Formula & Symmetry & Functional & Remark & Result & observed \\
\hline
cubic Cu₃Ru₄O₁₂ & Im-3 & DFT-PBEsol & - & Poisson's ratio (Hill) 0.324 & - \\
B2 RhY & - & DFT (r2SCAN) & - & Poisson's ratio (Hill) 0.368; speed of sound (longitudinal, polycrystalline) 4.509 km/s; shear sound speed (polycrystalline) 2.057 km/s; θ_D from the mean sound velocity 254.5 K & - \\
orthorhombic PtCoFe & Imm2 & DFT-PBEsol & - & Poisson's ratio (Hill) 0.336; speed of sound (longitudinal, polycrystalline) 4.974 km/s; shear sound speed (polycrystalline) 2.471 km/s; θ_D from the mean sound velocity 356.4 K & - \\
cubic TaCa₆O₈ & Fm-3m & DFT-PBEsol & - & Poisson's ratio (Hill) 0.228 & - \\
ScZrCoZn & F-43m & HSE12s & - & Poisson's ratio (Hill) 0.340 & - \\
Mn2FePtNi4 & Cmmm & DFT (r2SCAN) & - & Poisson's ratio (Hill) 0.304; speed of sound (longitudinal, polycrystalline) 5.408 km/s; shear sound speed (polycrystalline) 2.867 km/s; θ_D from the mean sound velocity 414.2 K & - \\
cubic Sn₄Ru₄Sr₃ & I-43m & hybrid DFT (HSE06) & - & Poisson's ratio (Hill) 0.303 & - \\
TiNbAu8 & P4/m & DFT (r2SCAN) & - & Poisson's ratio (Hill) 0.384; speed of sound (longitudinal, polycrystalline) 3.624 km/s; shear sound speed (polycrystalline) 1.573 km/s; θ_D from the mean sound velocity 204.8 K & - \\
monoclinic Al₆PtNiCo₄ & C2/m & DFT (r2SCAN) & - & Poisson's ratio (Hill) 0.257; speed of sound (longitudinal, polycrystalline) 6.548 km/s; shear sound speed (polycrystalline) 3.744 km/s; θ_D from the mean sound velocity 540.2 K & - \\
monoclinic AgCuCr₂SbS₆ & C2 & DFT-PBEsol & - & Poisson's ratio (Hill) 0.383; speed of sound (longitudinal, polycrystalline) 4.335 km/s; shear sound speed (polycrystalline) 1.890 km/s; θ_D from the mean sound velocity 229.2 K & - \\
cubic W (wolfram) & Im-3m & hybrid DFT (HSE06) & - & Poisson's ratio (Hill) 0.277; speed of sound (longitudinal, polycrystalline) 5.404 km/s; shear sound speed (polycrystalline) 3.001 km/s; θ_D from the mean sound velocity 396.4 K & Poisson's ratio 0.28 (polycrystal, 295 K), longitudinal speed of sound 5180 m/s (298 K, annealed), transverse speed of sound 2870 m/s (bcc), Debye temperature 315 K (calorimetric, fit at T near theta/2) \\
CsRbNbVN4 & F-43m & DFT-PBEsol & - & Poisson's ratio (Hill) 0.357; speed of sound (longitudinal, polycrystalline) 5.808 km/s; shear sound speed (polycrystalline) 2.736 km/s; θ_D from the mean sound velocity 340.5 K & - \\
tetragonal CuAu₆ & I4/mmm & EAM (force field) & - & Poisson's ratio (Hill) 0.409; speed of sound (longitudinal, polycrystalline) 3.302 km/s; shear sound speed (polycrystalline) 1.296 km/s; θ_D from the mean sound velocity 172.6 K & - \\
cubic NpY₃H₈ & Pm-3m & DFT (LDA) & not the ground state & Poisson's ratio (Hill) 0.270; speed of sound (longitudinal, polycrystalline) 5.013 km/s; shear sound speed (polycrystalline) 2.815 km/s; θ_D from the mean sound velocity 416.9 K & - \\
Fe3Ni5 & Cmmm & DFT-PBEsol & - & Poisson's ratio (Hill) 0.295; speed of sound (longitudinal, polycrystalline) 6.363 km/s; shear sound speed (polycrystalline) 3.432 km/s; θ_D from the mean sound velocity 517.7 K & - \\
Fe2Co3Pd2 & C2/m & DFT-PBEsol & - & Poisson's ratio (Hill) 0.339; speed of sound (longitudinal, polycrystalline) 5.623 km/s; shear sound speed (polycrystalline) 2.778 km/s; θ_D from the mean sound velocity 405.3 K & - \\
Co2NiPtCu6 & Pm & DFT (r2SCAN) & - & Poisson's ratio (Hill) 0.335; speed of sound (longitudinal, polycrystalline) 5.099 km/s; shear sound speed (polycrystalline) 2.538 km/s; θ_D from the mean sound velocity 373.0 K & - \\
cubic IrBaCsH₆ & F-43m & vdW-DF & - & Poisson's ratio (Hill) 0.350; speed of sound (longitudinal, polycrystalline) 2.847 km/s; shear sound speed (polycrystalline) 1.369 km/s; θ_D from the mean sound velocity 177.7 K & - \\
MgYLuNi9 & R3m & DFT-PBEsol & - & Poisson's ratio (Hill) 0.304; speed of sound (longitudinal, polycrystalline) 5.407 km/s; shear sound speed (polycrystalline) 2.868 km/s; θ_D from the mean sound velocity 404.1 K & - \\
monoclinic InAgSeSO₈ & Cm & DFT-PBEsol & doubtful: two programs disagree under PBEsol & Poisson's ratio (Hill) 0.302 & - \\
Mg2GeSe4 & Fd-3m & PET-MAD-S 1.6 (machine-learned potential) & - & Poisson's ratio (Hill) 0.281; speed of sound (longitudinal, polycrystalline) 4.728 km/s; shear sound speed (polycrystalline) 2.610 km/s; θ_D from the mean sound velocity 304.4 K & - \\
cubic Al₃MnBa & Pm-3m & DFT (r2SCAN) & - & Poisson's ratio (Hill) 0.209; speed of sound (longitudinal, polycrystalline) 5.738 km/s; shear sound speed (polycrystalline) 3.482 km/s; θ_D from the mean sound velocity 411.8 K & - \\
Ba2UNiO6 & Fm-3m & hybrid DFT (HSE06) & - & Poisson's ratio (Hill) 0.297; speed of sound (longitudinal, polycrystalline) 5.115 km/s; shear sound speed (polycrystalline) 2.746 km/s; θ_D from the mean sound velocity 374.8 K & - \\
cubic In₃Se₄ & P-43m & PBEsol+D3(BJ) & - & Poisson's ratio (Hill) 0.401 & - \\